{"compound": "zinc-blende AlAs", "space_group": "F-43m", "system": "(110) surface, 4.1 Å film", "method": "HSE06 hybrid DFT", "theoretical band gap [eV]": 2.66, "experimental value": "bulk AlAs (F-43m): band gap = 2.16 eV (298 K)"}
{"compound": "Hf2Zr2S4Te3Se", "system": "nanosheet", "method": "HSEsol", "remark": "doubtful: the k-points may have missed a band edge, or a crossing of bands", "theoretical band gap [eV]": 0.22}
{"compound": "ordered Zn0.5Cd0.5O", "system": "(110) surface slab, about 9 Å thick ({100} on the underlying cubic axes), with Sr for the outermost Cd", "method": "HSE03", "theoretical band gap [eV]": 0.90}
{"compound": "ordered CoGe0.5Si0.5", "space_group": "P21, monoclinic", "method": "HSE06 hybrid DFT", "remark": "doubtful: the step to a band edge, which was taken from another method's bands, may not hold here", "theoretical band gap [eV]": 0.00}
{"compound": "KNa3Ta2Nb2O12", "space_group": "P-4m2, tetragonal", "method": "DFT (PBEsol)", "theoretical band gap [eV]": 1.84}
{"compound": "PtNiSi2", "space_group": "Pmc21, orthorhombic", "system": "(010) facet, 17.3 Å film", "method": "AM05", "theoretical band gap [eV]": 0.00}
{"compound": "CsKAgInCl6", "space_group": "F-43m, cubic", "method": "r2SCAN+D3(BJ)", "theoretical band gap [eV]": 1.42}
{"compound": "hcp Mg", "space_group": "P63/mmc", "system": "(0001) surface, 20.6 Å film", "method": "DFT (PBEsol)", "theoretical band gap [eV]": 0.00, "experimental value": "bulk Mg (hex, P63/mmc): band gap = 0 eV (a metal, no gap)"}
{"compound": "CaMg2Bi2", "space_group": "P-3m1, trigonal", "system": "(11-20) facet, 9.6 Å film", "method": "DFT (PBE)", "theoretical band gap [eV]": 0.63}
{"compound": "Pt2Mo-type MoNi2", "system": "(001) facet, 7.6 Å film", "method": "DFT (PBEsol)", "theoretical band gap [eV]": 0.00}
{"compound": "BeCdSSe", "space_group": "R3m, rhombohedral", "system": "(11-20) facet, 3.9 Å film", "method": "DFT (PBEsol)", "theoretical band gap [eV]": 2.79}
{"compound": "Ba2CaPbTi4O12", "space_group": "I4mm", "method": "r2SCANh", "theoretical band gap [eV]": 3.02}
{"compound": "YGaO3", "space_group": "R3c, rhombohedral", "method": "r2SCAN meta-GGA", "theoretical band gap [eV]": 4.09}
{"compound": "silver(I) bromide", "space_group": "F-43m, cubic", "method": "PBE0", "theoretical band gap [eV]": 2.76, "experimental value": "AgBr (Fm-3m): band gap = 2.68 eV (4.2 K, analysis of the indirect optical absorption edge)"}
{"compound": "Bi2OS2", "space_group": "P4/nmm, tetragonal", "system": "nanosheet, 1 layer", "method": "PBE+D3(BJ)", "theoretical band gap [eV]": 0.96, "experimental value": "Bi2OS2 (P4/nmm): optical gap = 0.99 eV (from a Tauc plot that assumes a direct transition, at an unstated temperature, by diffuse reflectance, on a powder)"}
{"compound": "RuCoSi2", "space_group": "P4/mmm", "system": "(110) surface, 6.1 Å film", "method": "RPBE", "theoretical band gap [eV]": 0.00}